First-principles data

According to r2SCAN, kesterite-type Cu2ZnSnS4 has a bulk modulus of 77 GPa. When it is measured, the bulk modulus is 74 GPa (ordered kesterite, 300 K, high-pressure powder XRD).